Crystal	Symmetry	System	Functional	Remark	top zone-centre optical mode [cm⁻¹]	expt.
SiGe	#187	-0.5% biaxial strain in the (10-10) plane	PET-OMat-S (machine-learned potential)	without LO-TO splitting	453	Si0.5Ge0.5 (diamond-type random alloy, Fd-3m): highest zone-centre phonon 490 cm⁻¹ (film, 300 K, Raman scattering)